First-principles data

r2SCAN run on triclinic NiCu₂Na₄F₁₀ (P1̄) finished: average volume per atom = 11.9 Å^3/atom
r2SCAN run on triclinic MoZn₃O₅ (P1) finished: average volume per atom = 11.9 Å^3/atom
r²SCAN+rVV10 run on Mo2Te3 (R-3) finished: average volume per atom = 25.1 Å^3/atom
r2SCAN run on AgPdNbO4 (Cc) finished: average volume per atom = 12.4 Å^3/atom
r²SCAN+U run on BaV6O16 (P-1) finished: average volume per atom = 15.0 Å^3/atom
PBEsol run on cubic InTiCo₂ (Fm3̄m) finished: average volume per atom = 13.4 Å^3/atom
r2SCAN run on monoclinic PtCaBaAs₂ (P2₁) finished: average volume per atom = 26.3 Å^3/atom
r2SCAN run on KLiGe2 (I-42d) finished: average volume per atom = 28.1 Å^3/atom
r2SCAN run on Co4Si3 (R-3c), no spin finished: average volume per atom = 10.9 Å^3/atom
r²SCAN+rVV10 run on tetragonal Zn₂SeS (I4̄2d) finished: average volume per atom = 20.8 Å^3/atom
r2SCAN run on In3C2F (Pnma) finished: average volume per atom = 22.2 Å^3/atom
r²SCAN+rVV10 run on Ti2SiO6 (Pnma) finished: average volume per atom = 10.8 Å^3/atom
r2SCAN run on triclinic Al₆ON₃ (P1) finished: average volume per atom = 12.3 Å^3/atom
r2SCAN run on rhombohedral RhFe₃NbHf (R3m) finished: average volume per atom = 14.6 Å^3/atom
r²SCAN+U run on rhombohedral Mn₃Ca₂F₁₀ (R3̄m) finished: average volume per atom = 12.3 Å^3/atom
r2SCAN run on Cu2RhTiO6 (Pnn2) finished: average volume per atom = 9.9 Å^3/atom
r²SCAN+rVV10 run on Cr2SiOSe4 (R3m) finished: average volume per atom = 20.9 Å^3/atom
r2SCAN run on orthorhombic MoNbZrN₅ (Cmc2₁) finished: average volume per atom = 13.3 Å^3/atom
r²SCAN+U+rVV10 run on cuprite Cu₂O finished: average volume per atom = 12.8 Å^3/atom; vs lab value: volume 12.96 Å³/atom (diffraction)
r2SCAN run on monoclinic La₂Ca₂O₅ (C2/m) finished: average volume per atom = 17.0 Å^3/atom
r²SCAN+U run on triclinic HfMnLaO₅ (P1) finished: average volume per atom = 13.2 Å^3/atom
r2SCAN run on tetragonal Ru₂CaO₅ (P4₂/mnm) finished: average volume per atom = 11.8 Å^3/atom
r²SCAN+rVV10 run on InTe2 (Cc) finished: average volume per atom = 34.6 Å^3/atom
r2SCAN run on triclinic Ca₂OSe (P1̄) finished: average volume per atom = 20.5 Å^3/atom